WHf3Se8 (space group #25), P(Se) center (site 2 of 4), 1 out of 16 by r²SCAN+D3(BJ) -> lattice constant a 3.561 Å, lattice constant b 12.66 Å, lattice constant c 6.248 Å, mean distance from the doped site to its 3 nearest neighbours 2.521 Å, change in volume per atom -1.491 %
Si3Ge2Sn (space group #156), (11-20) surface plane, film thickness: 6.0 Å, termination: H by PET-OMat-S (machine-learned potential) -> surface energy relative to the bulk and H2 molecules 0.128 J/m²
SiGe5N8 (space group Pm), Al substituting for Ge (site 3 of 5), 1 in 10 by AM05 (remark: doubtful: the moment doesn't fit the electron count, so bands are partly filled on this k-mesh) -> net spin moment of the cell 0.549 μB, largest spin moment on one atom 0.131 μB
L10 NiPd (space group P4/mmm) by PET-OMat-S (machine-learned potential) -> lowest optical phonon at the zone centre (negative if imaginary) 180.5 cm⁻¹
TiO2 (space group Pnma), (001) surface, 13.6 Å film by PBE -> ionization potential 6.58 eV [observed: TiO2 (P42/mnm): ionisation energy = 7.36 eV (single crystal, (001) face, photoelectron spectroscopy)]
nevskite (bismuth monoselenide), Se(Bi)[0] center (site 3 of 3), 36-atom simulation cell, Bi-rich chemical potentials by MACE-MPA-0+D3(BJ) (machine-learned potential) -> formation energy 2.39 eV
ScCu3In2O6 (space group #12) by PBEsol -> computed band gap 1.10 eV
Ga4GeS8 (space group C2/m), (110) surface, 3.5 Å film by HSEsol (remark: doubtful: the cells may differ in a second way, such as a distortion that only some of them made, so their differences needn't come from the stated change) -> computed smallest direct gap 2.275 eV
Mn2PtNi9 (space group #123) by PBEsol (remark: doubtful: it includes the strain energy of another functional's geometry) -> formation energy -0.05 eV per atom
calcium nitride chloride (space group #164), (11-20) surface plane, film 5.4 angstroms in thickness by PBE -> electron affinity 2.23 eV
calcium diazenide, (100) slab, around 9 angstroms thick, outermost calcium swapped out for barium by PBE+D3 -> work function 1.61 eV
Sc2In2AlN5 (space group C2/m), neutral Al-on-In antisite, 30-atom cell, from the pure elements by PBEsol -> formation energy -2.53 eV
EuO (space group Fm-3m), (110) surface, 3.5 Å film by r²SCAN -> work function 2.26 eV [observed: EuO (Fm-3m): work function = 2 eV]
ZnSnBi2 (space group #160), V(Bi)[0] center (next to 3 Sn and 1 Zn), 28-atom supercell, elemental reference states by PBE -> formation energy 1.46 eV
selenium (space group #5) by PBE+D3(BJ) -> volume 24.4 Å³ per atom [observed: Se (P21/c): volume = 30.28 Å³/atom (diffraction)]
cristobalite-type boron phosphate, O(i)[0] center, 48-atom supercell, elemental reference states by r²SCAN -> formation energy 2.87 eV